Calculated properties

compound, space group, system, method, remark, result, measured
IrAl2, Immm, -, HSE06 hybrid DFT, without LO-TO splitting, ω_max(Γ) 457 1/cm, -
C1 Hf3 N3 Zr1, "Pm-3m, cubic", -, SevenNet-l3i5 (machine-learned potential), -, polycrystalline shear modulus in the Voigt-Reuss-Hill approximation 134.5 GPa; VRH Young's modulus 344.2 GPa; C11 496.8 GPa; C12 142.5 GPa; C44 111.7 GPa; VRH Poisson's ratio 0.280, -
trigonal Se, P3121, -3% biaxial strain in the (10-10) plane, PET-OMat-S+D3(BJ) (machine-learned potential), -, E_strain 5.995 meV atom⁻¹; average of the two in-plane principal stresses (tension taken as positive) -1.284 GPa, -
Al3 As2 P1, "P63mc, hexagonal", -, PET-OMAD-S+D3(BJ) (machine-learned potential), -, "C44 30.59 GPa; VRH Poisson's ratio 0.293; H_V (empirical estimate) 5.627 GPa; aggregate compressional wave velocity V_P 6.137 km/s; speed of sound (shear waves, polycrystal) 3.321 km/s; θ_D from the mean sound velocity 397.2 K", -
Mg3HgTe4, Pm, -, SevenNet-l3i5 (machine-learned potential), -, mean atomic volume 35.3 Å3/atom, -
WMn2Si, Fm-3m, -, RPA@r2SCAN, -, formation energy per atom -0.22 eV atom⁻¹, -
C1 N1 Ti1 W1, "R3m, rhombohedral", at 7.5 GPa, DFT (PBEsol), without LO-TO splitting, ω_max(Γ) 731 1/cm, -
Cd2 Mg1 Se3, "P-3m1, trigonal", -, DFT (PBEsol), without LO-TO splitting, ω_max(Γ) 260 1/cm, -
Rh4Ni, I4/m, -, MACE-MPA-0 (machine-learned potential), -, mean atomic volume 13.6 Å3/atom, -
SnGeSTe, R3m, +2.4% biaxial strain in the (0001) plane, r2SCAN meta-GGA, -, mean atomic volume 27.3 Å3/atom, -
Cl3 F1 Rb2 Ta1, "Immm, orthorhombic", -, DFT (PBEsol), -, "D(E) averaged from about 0.2 eV below to about 0.2 eV above E_F 0.570 states/eV per atom; polycrystalline shear modulus in the Voigt-Reuss-Hill approximation 14.26 GPa; VRH Young's modulus 37.86 GPa; VRH Poisson's ratio 0.328; aggregate compressional wave velocity V_P 3.442 km/s; speed of sound (shear waves, polycrystal) 1.743 km/s", -
Ga1 I4 Na3, "I4/mmm, tetragonal", -, HSE03, -, calculated VBM–CBM gap 2.52 eV, -
Ge3 Li3 Lu2 Pt3 Sc1, "Imm2, orthorhombic", -, PET-OMAD-S (machine-learned potential), -, lowest q = 0 optical phonon frequency ν_opt (minus sign if imaginary) 42.38 1/cm, -
I6 Li2 Te1, "R-3, rhombohedral", -, optB88-vdW, -, mean atomic volume 36.2 Å3/atom, -
Ce1 H1 I2, "P63/mmc, hexagonal", -, rVV10, -, total magnetic moment per atom 0.25 μB per atom, -
ordered Mg0.5Cd0.5Se, "P-4m2, tetragonal", -3.6% biaxial strain in the (001) plane, MACE-MPA-0 (machine-learned potential), -, E_strain 10.48 meV atom⁻¹; average of the two in-plane principal stresses (tension taken as positive) -1.673 GPa, -
cubic perovskite BaSiO3, -, -, DFT-LDA, -, polycrystalline shear modulus in the Voigt-Reuss-Hill approximation 146.7 GPa; VRH Young's modulus 358.8 GPa; C11 316.4 GPa; C12 165.6 GPa; C44 228.6 GPa, -
SnSi2P3, P1, -, rVV10, -, formation energy per atom -0.06 eV atom⁻¹, -
Co1 Ga1 Mn2, "F-43m, cubic", -, rSCAN, -, total magnetic moment per atom 1.99 μB per atom, "net moment 0.512 μB/atom (at 2 K, by magnetometry, on a single crystal)"
Nb2Rh, I4/mcm, -, PET-OMat-S (machine-learned potential), -, polycrystalline shear modulus in the Voigt-Reuss-Hill approximation 37.05 GPa; VRH Young's modulus 104.5 GPa; C11 249.1 GPa; C12 193.4 GPa; C13 139.3 GPa; C33 295.7 GPa, -
Al2 Mg1 Se4, "P-42m, tetragonal", -, revPBE0, -, calculated VBM–CBM gap 3.85 eV, -
ordered In0.25Ga0.25Al0.5N, "P-42m, tetragonal", +1% biaxial strain in the (001) plane, r2SCAN meta-GGA, -, calculated minimum direct energy gap 2.354 eV, -
ordered AlP0.25As0.25Sb0.5, "Pmm2, orthorhombic", -, PET-OMat-S (machine-learned potential), -, mean atomic volume 25.9 Å3/atom, -
Ag1 Ba1 S2 Sc1 Se1, "Cmcm, orthorhombic", at 2 GPa, DFT (PBEsol), -, lowest q = 0 optical phonon frequency ν_opt (minus sign if imaginary) 44.58 1/cm, -